Simulation summary

Ir3Pb2Al (P4/mmm) by r2SCAN => E_form 0.08 eV per atom
orthorhombic Hf3TiIn (Imm2), +1% strain applied along the [100] axis by HSE06 => density of states within about 0.2 eV of the Fermi energy 0.595 states/eV per atom, energy relative to the unstrained structure 0.655 meV/atom, axial stress under uniaxial loading (tensile positive) 0.977 GPa
orthorhombic TiAgInSn (Pmmm) by PET-OMAD-S (machine-learned potential) => compression modulus 91 GPa
BeZn3S4 (P-43m), +0.8% uniaxial strain along [001] by LDA (remark: without LO-TO splitting) => highest phonon wavenumber at q = 0 (without LO–TO splitting) 521 cm-1
RbTaSBr4 (C2) by r2SCAN+D3(BJ)+SOC => conduction-band effective mass 1.29 mₑ
orthorhombic Sc6Co3In2Ga (Cmmm) by PBEsol => enthalpy of mixing ΔH_mix from the P4/mmm end members Sc2CoIn and Sc2CoGa 13.93 meV/atom, Hill-averaged Poisson ratio 0.292, polycrystalline P-wave velocity 5.160 km/s, polycrystalline shear wave velocity 2.798 km/s, θD from elastic constants 357.1 K
tetragonal Sr3CdIn2 (P4/mmm) by r2SCAN+D4 => density of states within about 0.2 eV of the Fermi energy 0.581 states/eV per atom
MnP-type NiGe by LDA => density of states within about 0.2 eV of the Fermi energy 0.290 states/eV per atom
monoclinic CdZn3Se2Te2 (Pm) by PBEsol => atomic volume 26.5 A^3/atom
tetragonal SrCuSn3 (I4mm) by r2SCAN => E_form -0.34 eV per atom
tetragonal HfSnO4 (I4_1/a) by r2SCAN+rVV10 => atomic volume 11.2 A^3/atom
Hf4PtPd (P4/mmm) by HISS => density of states within about 0.2 eV of the Fermi energy 0.444 states/eV per atom
monoclinic AgCNS (Cm) by HSE03 => theoretical band-gap energy 3.16 eV [experiment: AgCNS (C2/c): band gap = 3.4 eV (powder, nanostructure, diffuse reflectance)]
rhombohedral SrThCl6 (R-3), under +2.25% shear between [11-20] and [0001] by PBEsol => energy relative to the unstrained structure 0.487 meV/atom, shear stress component 0.217 GPa
MgSnN2 (Cm) by SevenNet-l3i5+D3(BJ) (machine-learned potential) => E_form -0.46 eV per atom
rhombohedral YAgSeTe (R-3m) by rMS-RPBEl => theoretical lowest direct band-gap energy E_dir 1.928 eV
orthorhombic BaMg2SeS2 (Immm), +3% [001] uniaxial strain, lateral dimensions fixed by optB88-vdW => energy relative to the unstrained structure 7.236 meV/atom, axial stress under uniaxial loading (tensile positive) 2.608 GPa
rhombohedral HfGe2Si3N8 (R-3m) by LDA => conduction-band effective mass 0.29 mₑ
TlSbF4 (C2), -1% biaxial strain in the (001) plane by LDA => theoretical lowest direct band-gap energy E_dir 4.143 eV
trigonal PbAs2O6 (P-31m) by GLLB-SC => theoretical lowest direct band-gap energy E_dir 3.866 eV
Mo5Pt (Cmmm) by PBEsol (remark: without LO-TO splitting) => highest phonon wavenumber at q = 0 (without LO–TO splitting) 242 cm-1
monoclinic Sn3Si3GeC3 (Cm) by HSE06 => theoretical band-gap energy 0.00 eV
InSiS3 (P-31m) by SevenNet-l3i5+D3(BJ) (machine-learned potential) => atomic volume 21.6 A^3/atom
CaClI (C2/m), -3% uniaxial strain along [001] by r2SCAN+D3(BJ) => energy relative to the unstrained structure 3.159 meV/atom, axial stress under uniaxial loading (tensile positive) -0.979 GPa